DFT results

According to PBE0@PBE, monoclinic In2SeS (space group C2/m, monoclinic) has a calculated band gap of 1.64 eV.
According to DFT (LDA), a (1 0 0)-oriented surface of tetragonal SrAuSi3 (space group I4mm, tetragonal) (film 8.8 angstroms in thickness) has a calculated band gap of 0.00 eV. In the lab, bulk SrAuSi3 (BaNiSn3 type, I4mm) shows a band gap of 0 eV (a metal, no gap).
According to DFT-PBEsol, a (1 1 0)-oriented surface of CdTe (film 4.5 angstroms in thickness) has a calculated band gap of 2.00 eV. Experiment gives bulk CdTe (F-43m) a band gap of 1.49 eV (300 K).
At the DFT-PBEsol level, tetragonal Au2BrCl (space group I4_1md, tetragonal) shows a calculated band gap of 1.51 eV.
At the DFT-PBE level, beta-InGaO3 shows a calculated band gap of 1.58 eV. In experiments on it, the band gap is 3.3 eV (β-Ga2O3 type, approximate).
At the WC level, fluorite-type PtSn2 shows a calculated band gap of 0.00 eV.
At the DFT-PBE level, a (1 1 0)-oriented surface of Ni (film 7.3 angstroms in thickness) shows a calculated band gap of 0.00 eV. In experiments on bulk Ni (Fm-3m), the band gap is 0 eV (a metal, no gap).
At the r2SCAN+rVV10 level, trigonal VSe2 (space group P-3m1, trigonal) shows a calculated band gap of 0.00 eV.
According to HSEsol, In2GaAs3 (space group Cc) has a calculated band gap of 0.60 eV.
According to rev-vdW-DF2, trigonal Co2NiSi6 (space group P-3m1, trigonal) has a calculated band gap of 0.00 eV.
At the PBE+D3(BJ) level, monoclinic Bi4S5Te (space group C2/m, monoclinic) shows a calculated band gap of 0.61 eV.
According to vdW-DF-cx, a (0 1 0)-oriented surface of orthorhombic Ga2AsSb (space group Pmc2_1, orthorhombic) (film 21.9 angstroms in thickness) (remark: doubtful: the gap is so narrow that the bands may be crossed or inverted) has a calculated band gap of 0.09 eV. In experiments on bulk GaAs0.5Sb0.5 (alloy, F-43m), the band gap is 0.81 eV.
According to DFT-PBE, InGa2Al3P5N (space group Cm) has a calculated band gap of 0.00 eV.
At the HSE03 level, a (1 0 1)-oriented surface of rutile TiO2 (space group P4_2/mnm, tetragonal) (film 9.9 angstroms in thickness) shows a calculated band gap of 3.45 eV. Measurements on bulk TiO2 (rutile, P42/mnm) find a band gap of 3.0 eV.
According to PBE+D3(BJ), a 2D sheet of rhombohedral MoAsBr (space group R3m, rhombohedral) (1-layer-thick film) has a calculated band gap of 0.71 eV.
At the DFT-HSE06 level, a (0 1 0)-oriented surface of orthorhombic In3P2As (space group Imm2, orthorhombic) (film 19.2 angstroms in thickness) shows a calculated band gap of 1.26 eV.
At the DFT-PBEsol level, a (11-20)-oriented surface of rhombohedral Ag (space group R-3m, rhombohedral) (film 8.6 angstroms in thickness) shows a calculated band gap of 0.00 eV. In experiments on bulk Ag (phase not stated), the band gap is 0 eV (a metal, no gap).
According to MS2, Zn2SeS (space group P-4m2) has a calculated band gap of 1.84 eV.
At the DFT (LDA) level, a (11-20)-oriented surface of layered hexagonal ScN (film 9.2 angstroms in thickness) shows a calculated band gap of 0.71 eV. As measured, bulk ScN (Fm-3m) has a band gap of 0.9 eV.
According to AM05, the (110) surface of TiNbRu2 (space group P4/mmm) (6.5 Å film) has a calculated band gap of 0.00 eV.
At the PW91 level, Si shows a calculated band gap of 0.62 eV. In experiments on it, the band gap is 1.11 eV (cubic).
According to DFT-PBEsol, tetragonal MoWP2O10 (space group P4mm, tetragonal) has a calculated band gap of 0.00 eV.
According to DFT-PBE, rock-salt AlP has a calculated band gap of 0.00 eV. When AlP (F-43m) is measured, the band gap is 2.45 eV (300 K, indirect absorption edge).
According to HSE06@PBE, a 2D sheet of monoclinic InGaSe2 (space group Pm, monoclinic) (2 layers thick) has a calculated band gap of 1.81 eV.